Calculated properties

| Crystal | Space group | System | Functional | Remark | Result | expt. |
|---|---|---|---|---|---|---|
| TaTiMo10 | C2/m | - | PBEsol | - | computed E_g 0.00 eV | - |
| ordered Ta0.5Nb0.5Ir2Al3 | I4/mmm | - | optPBE-vdW | - | E_f -0.73 eV/atom | - |
| delafossite YCuO2 | R-3m | +3% shear strain between [11-20] and [1-100] | PBEsol | without LO-TO splitting | highest optical phonon frequency at Γ 674 cm^-1 | - |
| Ge | C2/m | - | PBEsol | - | volume 23.8 Å3/atom | Ge (Fd-3m): volume = 22.63 Å³/atom (298 K, diffraction) |
| BaSr2As2 | P-3m1 | - | PBEsol | - | lowest q = 0 optical phonon frequency ν_opt (minus sign if imaginary) 69.08 cm^-1; one-third of the trace of the high-frequency dielectric tensor 7.700; average lattice thermal conductivity at room temperature 1.700 W/mK; basal-plane (⊥ c) lattice thermal conductivity at room temperature 1.650 W/mK; phonon thermal conductivity along the c-axis at room temperature 1.799 W/mK; Tr(κ_L)/3 at room temperature with zero isotopic mass variance 1.702 W/mK | - |
| HfNb2VC4 | P4/mmm | - | PET-MAD-S 1.6 (machine-learned potential) | - | C44 134.8 GPa; ν_VRH 0.229; polycrystalline longitudinal elastic wave velocity v_l 7.500 km s⁻¹; aggregate shear-wave velocity V_S 4.446 km s⁻¹; θ_D from the mean sound velocity 658.8 K | - |
| WMoRhCu | Pmmm | same cell size and shape as WMoRhPt | MACE-MPA-0 (machine-learned potential) | - | lowest q = 0 optical phonon frequency ν_opt (minus sign if imaginary) 47.02 cm^-1 | - |
| ordered Mg0.5Zn0.5Y | P4/mmm | - | HSE06 | - | θ_D from the mean sound velocity 256.2 K | - |